Calculations on C10H4F2O2S in Pnma (at 6 GPa) with rVV10 yield a volume of 9.1 Å3/atom. As measured, C10H4F2O2S (Pnma) at ambient pressure has a volume of 11.22 Å³/atom (120 K, diffraction).